First-principles data

| formula | symmetry | case | functional | result | experiment |
|---|---|---|---|---|---|
| CuPTi₂ | P2₁/m, no. 11 | - | DFT (r2SCAN) | density ρ 5.55 g cm⁻³; atomization energy per atom 4.92 eV/atom; DOS at the Fermi level 0.771 per eV per atom | - |
| Au₂Ga₂Sn | P6₃/mmc, no. 194 | - | DFT (r2SCAN) | calculated bandgap 0.00 eV | - |
| ErPdSi | Pnma, no. 62 | - | DFT (PBE) | atomic volume 18.5 Å3/atom | - |
| MnVO3 | Pna21 | - | r²SCAN+U | density ρ 5.11 g cm⁻³ | - |
| CsKHg2F6 | P4/mmm | - | DFT (r2SCAN) | heat of formation -2.16 eV/atom | - |
| Y2Pt3Zn | P63/mmc | compare: mixture | BEEF-vdW | formation energy calculated with the BEEF-vdW functional -1.021 eV/atom; σ(ΔEf) over the BEEF-vdW ensemble 0.095 eV/atom; spread in the energy relative to the mixture of competing phases 55 meV atom⁻¹; proportion of ensemble members predicting it to be more stable than the competing-phase mixture 21 % | - |
| CoF₄Na | Fdd2, no. 43 | - | r²SCAN+U | density ρ 3.58 g cm⁻³ | - |
| S₃TiY | Cmcm, no. 63 | - | DFT (r2SCAN) | magnetic moment per atom 0.00 Bohr magnetons per atom | - |
| CoLaO₆Te | P-31c, no. 163 | - | DFT (PBE) | density ρ 5.86 g cm⁻³; formation energy with respect to competing phases -56 meV atom⁻¹; atomization energy per atom 5.16 eV/atom | - |
| SrCu3O4 | Cmmm | - | r²SCAN+rVV10 | modulus of elasticity in shear 46.8 GPa; Young's modulus E 122 GPa | - |
| F₅LiPd₂ | I4₁/amd, no. 141 | - | DFT (r2SCAN) | density ρ 4.36 g cm⁻³; formation energy with respect to competing phases 97 meV atom⁻¹; atomization energy per atom 3.53 eV/atom | - |
| β-hafnium nitride bromide | - | - | hybrid DFT (HSE06) | calculated minimum direct band gap 3.47 eV; density ρ 7.43 g cm⁻³; formation energy with respect to competing phases 9 meV atom⁻¹ | - |
| Sr2MgWO6 | I4/m | - | hybrid DFT (HSE06) | calculated bandgap 4.56 eV | optical gap 3.6 eV (at room temperature, from the onset of optical absorption) |
| I₆Rb₂Tc | I4/m, no. 87 | - | r²SCAN+rVV10 | largest local moment 2.36 Bohr magnetons; Js 0.00 T; energy gain of the FM state over the most stable alternative spin configuration -11 meV per magnetic atom | - |
| Ag2MnS2 | Cc | - | r²SCANh | atomic volume 22.4 Å3/atom | - |
| LaO₆SbTe | P6₃22, no. 182 | - | DFT (r2SCAN) | magnetic moment per atom 0.00 Bohr magnetons per atom | - |
| CePt4Al4 | I4/mmm | compare: elements | DFT (PBE) | V_atom (PBE) 17.38 Å3/atom; formation energy (DFT-PBE) -1.008 eV/atom; maximum atomic magnetic moment (PBE) 0.00 Bohr magnetons | - |
| F₆InSc | I4/m, no. 87 | - | r²SCAN0 | atomic volume 16.3 Å3/atom | - |
| Cl₁₂MnMo₂ | R-3, no. 148 | - | r²SCAN+U+rVV10 | magnetic moment per atom 0.00 Bohr magnetons per atom | - |
| vanadium phosphorus trisulfide | C2/m, no. 12 | - | DFT (r2SCAN) | density ρ 2.92 g cm⁻³; formation energy with respect to competing phases -43 meV atom⁻¹; atomization energy per atom 4.17 eV/atom | - |
| H₂InRb | I4₁/amd, no. 141 | - | DFT (r2SCAN) | density ρ 3.62 g cm⁻³; formation energy with respect to competing phases 26 meV atom⁻¹; atomization energy per atom 2.17 eV/atom | - |
| CsUTaS6 | Cmme | - | DFT (r2SCAN) | magnetic moment per atom 0.00 Bohr magnetons per atom | - |
| AlLuPt | Pnma, no. 62 | - | DFT (r2SCAN) | heat of formation -1.25 eV/atom | - |
| CuF₆FeK₂ | I4/mmm, no. 139 | - | DFT (r2SCAN) | largest local moment 3.68 Bohr magnetons; Js 0.00 T; modulus of the electron spin polarization P(EF) 0.0 %; energy gain of the FM state over the most stable alternative spin configuration -69 meV per magnetic atom | - |